In the lab, CdS (P63mc) shows a band gap of 2.42 eV (wurtzite, at Γ).
Task: estimate the DFT (r2SCAN) result for wurtzite CdS [P63mc].
Answer: computed band gap 1.65 eV

Task: estimate the r2SCAN+rVV10 result for AlB2-type YB2 [P6/mmm].
Answer: density of states within about 0.4 eV of the Fermi level 0.291 states/eV per atom

Task: estimate the SevenNet-l3i5 (machine-learned potential) result for Cu2ZnO3 [P-3m1].
Answer: elastic constant C11 225.2 GPa, elastic constant C12 167.1 GPa, elastic constant C13 127.5 GPa, elastic constant C33 255.4 GPa and elastic constant C44 -17.58 GPa

As measured, Li (Im-3m) has a C44 of 9.6 GPa (single crystal), a plasma energy of 6.4 eV (by fitting optical data) and a Poisson's ratio of 0.362 (bcc, 298 K, annealed).
Q: What does DFT (r2SCAN) give for bcc Li?
A: The elastic constant C44 is 10.71 GPa, the Drude plasma energy (mean over directions) is 6.959 eV, the resistivity times mean free path, ρλ (mean over directions) is 9.673 10⁻¹⁶ Ω m² and the Poisson's ratio (Hill average) is 0.353.

Task: estimate the DFT (PBEsol) result for Ga4As3Sb [P3m1].
Answer: energy of formation -0.23 eV per atom

In the lab, Si (Fd-3m) shows a band gap of 1.11 eV (cubic).
Q: What does SCAN give for diamond cubic Si?
A: The computed band gap is 0.83 eV.

Q: What does DFT (PBEsol) give for Hf2WCN2 [P3m1]?
A: The elastic constant C33 is 766.1 GPa, the elastic constant C44 is 139.7 GPa, the Drude plasma energy (mean over directions) is 3.879 eV, the Drude plasma energy (in the basal plane) is 4.549 eV, the Drude plasma energy (along c) is 1.936 eV and the resistivity times mean free path, ρλ (mean over directions) is 12.03 10⁻¹⁶ Ω m².

Task: estimate the DFT (PBEsol) result for MgNi2Sn [Fm-3m].
Answer: bulk modulus 130 GPa

Task: estimate the SCAN result for HfB2 [P6/mmm] (on the lattice of TiB2).
Answer: density of states within about 0.2 eV of the Fermi level 0.087 states/eV per atom

Q: What does DFT (PBEsol) give for Ti2Cd [I4/mmm] (+0.8% equibiaxial strain in (001))?
A: The strain normal to the (001) plane is -0.870 %.

Q: What does EAM (force field) give for TiTaW2 [P4/mmm]?
A: The bulk modulus is 219 GPa.

Q: What does PET-MAD-S 1.6 (machine-learned potential) give for marcasite-type RuP2?
A: The mean lattice thermal conductivity at 300 K is 23.20 W/(m K) and the mean lattice thermal conductivity at 300 K with a single isotope of each element is 24.60 W/(m K).

Task: estimate the DFT (LDA) result for AlB2N2P [I-4m2] (-2.4% equibiaxial strain in (001)).
Answer: mean electron mass 0.31 electron masses

Task: estimate the DFT (r2SCAN) result for ZrCoP [F-43m].
Answer: computed smallest direct gap 2.252 eV

Task: estimate the DFT (PBE) result for NiCu [P4/mmm] (at the lattice parameters of IrCu) (remark: without LO-TO splitting).
Answer: top optical phonon 208 cm⁻¹

Q: What does DFT (r2SCAN) give for TaAg3 [Pm-3m]?
A: The lowest optical phonon at the zone centre (negative if imaginary) is 65.04 cm⁻¹.

Q: What does DFT (PBEsol) give for AgAl3 [I4/mmm]?
A: The resistivity from phonons at 300 K (in the basal plane) is 6.197 μΩ cm, the resistivity from phonons at 300 K (along c) is 6.797 μΩ cm, the electron-phonon coupling constant λ is 0.539 and the electrons' mean free path at 300 K is 10.96 nm.

Measurements on BP (F-43m) find a smallest direct gap of 4.25 eV (film, photo- and electroreflectance).
Q: What does HSE06@PBE give for wurtzite BP?
A: The computed smallest direct gap is 3.598 eV.

When SiO2 (amorphous) is measured, the Poisson's ratio is 0.17, the longitudinal speed of sound is 5970 m/s, or 5.97 km/s (fused silica) and the Debye temperature is 492 K (low-temperature limit). When SiO2 (amorphous, vitreous silica) is measured, the transverse speed of sound is 3750 m/s (ultrasonics).
Q: What does DFT (PBEsol) give for β-cristobalite SiO2 [I-42d]?
A: The elastic constant C33 is 82.64 GPa, the elastic constant C44 is 21.31 GPa, the Poisson's ratio (Hill average) is 0.058, the longitudinal speed of sound in a polycrystal is 5.305 km/s, the transverse speed of sound in a polycrystal is 3.634 km/s and the elastic Debye temperature is 476.1 K.

Task: estimate the DFT (LDA) result for 3C-Ag (+0.75% equibiaxial strain in (001)).
Answer: resistivity times mean free path, ρλ (in the basal plane) 8.211 10⁻¹⁶ Ω m², resistivity times mean free path, ρλ (along c) 8.226 10⁻¹⁶ Ω m², energy relative to the unstrained cell 0.256 meV/atom and mean in-plane stress, positive in tension 0.424 GPa

When unstrained CuAlO2 (delafossite, R-3m) is measured, the thermal conductivity is 3.5 W/(m K) (298 K, bulk material) and the thermal conductivity is 3.5 W/(m K) (298 K).
Task: estimate the PET-OMAD-S (machine-learned potential) result for delafossite CuAlO2 [R-3m] (+1.5% uniaxial strain along [11-20]).
Answer: mean lattice thermal conductivity at 300 K 42.37 W/(m K), lattice thermal conductivity across the c axis at 300 K 38.88 W/(m K), lattice thermal conductivity along the c axis at 300 K 49.37 W/(m K) and mean lattice thermal conductivity at 300 K with a single isotope of each element 42.87 W/(m K)

In experiments on SnO2 (P42/mnm), the bulk modulus is 212.3 GPa (rutile).
Task: estimate the DFT (PBEsol) result for rutile SnO2 [P42/mnm].
Answer: bulk modulus 192 GPa

Q: What does DFT (r2SCAN) give for TaMo [P4/nmm]?
A: The density of states within about 0.2 eV of the Fermi level is 0.592 states/eV per atom, the mean Fermi velocity is 7.175 10⁵ m/s, the Drude plasma energy (mean over directions) is 7.365 eV, the Drude plasma energy (in the basal plane) is 7.556 eV, the Drude plasma energy (along c) is 6.966 eV and the resistivity times mean free path, ρλ (mean over directions) is 7.396 10⁻¹⁶ Ω m².

Task: estimate the DFT (r2SCAN) result for Li2SiN2 [I4/mmm] (at the lattice parameters of Li2CN2).
Answer: computed smallest direct gap 2.032 eV

Experiment gives TiSe2 (hexagonal, P-3m1) a density of 5.26 g/cm³.
Task: estimate the DFT (r2SCAN) result for TiSe2 [I41/amd].
Answer: density 4.948 g/cm³, mean distance to the nearest neighbour 2.521 Å, lattice constant a 5.087 Å, lattice constant c 10.68 Å and mean distance from the Se site to its 3 nearest neighbours 2.539 Å

Q: What does DFT (r2SCAN) give for B20 CoSi [P213] (at 3 gigapascals)?
A: The computed band gap is 0.00 eV.

Q: What does MACE-MPA-0 (machine-learned potential) give for TiTaC [R3m]?
A: The lowest optical phonon at the zone centre (negative if imaginary) is 164.7 cm⁻¹.

Q: What does DFT (r2SCAN) give for ε-TaN [P-62m] (under +4.5% shear between [11-20] and [1-100])?
A: The density of states within about 0.2 eV of the Fermi level is 0.088 states/eV per atom, the energy relative to the unstrained cell is 12.40 meV/atom and the shear stress is 7.741 GPa.

Q: What does DFT (PBEsol) give for Sn2GeSi [P-4m2] ((001) plane strained biaxially by +3.6%, remaining dimensions unchanged)?
A: The computed band gap is 0.00 eV.

Task: estimate the DFT (LDA) result for TiAg2Al [P4mm].
Answer: density of states within about 0.2 eV of the Fermi level 0.613 states/eV per atom and mean Fermi velocity 3.940 10⁵ m/s

Task: estimate the PBE0@PBE result for HfSiS4 [I41/amd].
Answer: computed smallest direct gap 3.619 eV

Q: What does DFT (LDA) give for TiTaRu2 [P4/mmm]?
A: The density of states within about 0.2 eV of the Fermi level is 0.825 states/eV per atom and the mean Fermi velocity is 3.238 10⁵ m/s.